Formula  Symmetry  lab value  Functional  Remark  Result
Hf3ZrH8  I4/mmm  -  PET-OMAD-S (machine-learned potential)  -  average volume per atom 9 Å^3/atom
Mg$_5$PdIn  P4/mmm  -  PET-MAD-S 1.6 (machine-learned potential)  without LO-TO splitting  highest-frequency Γ mode without LO–TO splitting 266 cm-1
Cs$_3$TlF$_4$  R3m  -  DFT (PBEsol)  -  elastic stiffness coefficient c$_{13}$ 15.75 GPa; elastic stiffness coefficient c$_{33}$ 27.00 GPa; elastic stiffness coefficient c$_{44}$ 10.18 GPa; ν$_{VRH}$ 0.318; polycrystalline longitudinal elastic wave velocity v$_l$ 2.436 km/s; transverse elastic wave velocity in the polycrystal 1.257 km/s
C11b Ti$_2$Pd  -  volume = 16.00 Å³/atom (diffraction)  DFT-LDA  -  average volume per atom 15 Å^3/atom